Al2TiO5 (Cm) was studied in r2SCAN meta-GGA, where its net spin moment equals 0.00 μ_B/atom. Within r2SCAN meta-GGA, vacancy-ordered double perovskite Rb2TeCl6 (Fm-3m) is found to have a principal component of the electric field gradient at the chlorine nucleus of 15.67 10²¹ V/m², a ηQ(Cl) of 0.00, a ³⁵Cl nuclear quadrupole resonance frequency of 15.48 MHz and a magnitude of the quadrupole coupling constant (QCC) of ³⁵Cl of 30.96 MHz. KNa5H5F (C2/m) was studied in r²SCAN+rVV10, where its theoretical density equals 1.67 g/cm3, its E_compound − E_competing phases equals 33 meV/atom and its cohesive energy per atom equals 2.31 eV atom⁻¹. Within DFT (PBEsol), YMgAl (P-62m) is found to have a theoretical band gap Eg of 0.00 eV. KNaBeH4 (P63) was studied in r2SCAN meta-GGA, where its highest zone-centre vibrational wavenumber excluding the longitudinal-optical (LO) shift equals 1686 cm⁻¹, its frequency ω of the phonon with the highest infrared intensity equals 1638 cm⁻¹, its fraction of the total IR intensity in the strongest line equals 34 %, its IR intensity of the strongest mode equals 1951 km/mol per formula unit and its total IR intensity per unit volume equals 59.22 km/mol per Å³. Within HSE06 hybrid DFT, lithium niobate-type ZnGeO3 is found to have an average volume per atom of 9.5 A^3/atom. MgPtSn (F-43m) was studied in r2SCAN meta-GGA, where its ρ(300 K) for 8 nm × 8 nm wire from r2SCAN equals 18.5 μΩ-cm. MgIn2Se4 (Fd-3m) was studied in the Wannier-Mott model (on r²SCAN's masses and permittivity), where its exciton radius in the hydrogenic Wannier-Mott model equals 20.6 angstrom and its Wannier–Mott exciton Rydberg energy Ry* equals 0.051 eV. TiO(SO4) (Cc) was studied in r²SCAN+D4, where its theoretical density equals 3.21 g/cm3 and its E_compound − E_competing phases equals 23 meV/atom. Experiment gives TiO(SO4) (phase not stated) a density of 2.96 g/cm³. Within DFT (PBE), ordered LaIn0.25Al0.75 (Amm2) is found to have an E_f of -0.41 eV atom⁻¹. Na4CuAgSb2 (C2/m) (temperature: 300, doping: 18) was studied in a constant relaxation time in r²SCAN with spin-orbit coupling, where its n-type Seebeck coefficient S at 10¹⁸ cm⁻³ and 300 K (CRTA) equals -376 μV K⁻¹ and its S (CRTA, p = 10¹⁸ cm⁻³, T = 300 K) equals 437 μV K⁻¹. Ca7Hg5O6Br12 (Pm) was studied in an optimally tuned hybrid (PBE-based, with a spin-orbit correction), where its theoretical Eg^dir − Eg (optimally tuned hybrid) equals 0.00 eV. spinel CdIn2Se4 was studied in HSE06 hybrid DFT, where its theoretical lowest direct bandgap equals 1.28 eV. When CdIn2Se4 (β) is measured, the smallest direct gap is 1.49 eV (300 K, absorption). ScNi2Ga (Fm-3m) was studied in phonons alone in PBEsol, at 300 K, where its electron MFP at room temperature equals 5.1 nm. WSe2 (P63/mmc) was studied in HSE06+D3, where its average volume per atom equals 18.9 A^3/atom. When it is measured, the volume is 20.15 Å³/atom (diffraction). Ca4PdCd3 (Im-3m) was studied in DFT (PBEsol), where its theoretical density equals 4.98 g/cm3 and its density of states at the Fermi level equals 0.68 per eV per atom. chalcopyrite LiInTe2 (I-42d) was studied in r²SCAN+rVV10, where its orientation-averaged dn/dp equals 17.33 10⁻³ per GPa, its maximum stress-optic coefficient equals 39.6 per TPa, its maximum M2 (longitudinal acoustic mode) equals 26.41 10⁻¹⁵ s³/kg and its maximum Brillouin figure of merit n⁷p²/(ρv) equals 500 10⁻⁹ m² s/kg. MgRh6Ir (Fm-3m) was studied in r2SCAN meta-GGA, where its integrated solar absorptance A_sol of an optically flat surface equals 18 %, its Q_LSP (−ε′/ε″) at 633 nm equals 1.34, its reflectance (633 nm) equals 83 %, its T_vis (daylight, 10 nm thick film) equals 14 %, its polarization-dependent reflectance difference (633 nm) equals 0 points and its middle principal plasma frequency normalised by the highest equals 1. CdGa6Al (Pm) was studied in r²SCAN+rVV10, where its net spin moment equals 0.00 μ_B/atom. Within r2SCAN meta-GGA, Li2MoO3(TeO3) (R3) is found to have a theoretical density of 4.69 g/cm3, an E_compound − E_competing phases of 61 meV/atom and a cohesive energy per atom of 4.69 eV atom⁻¹. In experiments on Li2MoO3(TeO3) (P21/c), the density is 4.548 g/cm³ (X-ray density, X-ray structure determination). Within r²SCAN+rVV10, LuTeI (P3m1) is found to have a net spin moment of 0.00 μ_B/atom. CdGaSbSe (R3m) was studied in HSE06 hybrid DFT, where its theoretical band gap Eg equals 0.97 eV. K5H(CN2)2 (P4/ncc) was studied in r2SCAN meta-GGA, where its theoretical density equals 2.04 g/cm3, its E_compound − E_competing phases equals -4 meV/atom and its cohesive energy per atom equals 3.96 eV atom⁻¹. Pb4MnSe5 (R-3m) was studied in r²SCAN+rVV10, averaged at 300 K, where its avg. mh* equals 0.17 mₑ. Within HSE06 hybrid DFT, Cs2Al[B(OH)4](OH)4 (P-4) is found to have a theoretical band gap Eg of 6.48 eV. La8Pt3Au3 (R32) was studied in r2SCAN meta-GGA, where its theoretical density equals 9.31 g/cm3, its E_compound − E_competing phases equals 27 meV/atom, its cohesive energy per atom equals 5.13 eV atom⁻¹ and its density of states at the Fermi level equals 1.01 per eV per atom. NaSbF6 (P312) was studied in DFT (PBEsol), where its average volume per atom equals 15.3 A^3/atom. When NaSbF6 (Fm-3m) is measured, the volume is 17.13 Å³/atom (diffraction). Tl2MoO4 (Fd-3m) was studied in HSE06 hybrid DFT, where its theoretical lowest direct bandgap equals 2.63 eV. K2HgF4 (I4/mmm) was studied in r²SCAN+rVV10, where its average volume per atom equals 19.1 A^3/atom. γ-TeO2 (P212121) was studied in r2SCAN meta-GGA, where its average volume per atom equals 15.9 A^3/atom. As measured, it has a volume of 15.23 Å³/atom (diffraction). Within r²SCAN+rVV10, K2Ga2Sb2O7 (P-3m1) is found to have an E_f of -1.88 eV atom⁻¹. Within HSE06 hybrid DFT, SiS2 (P21/c) is found to have a theoretical band gap Eg of 4.08 eV.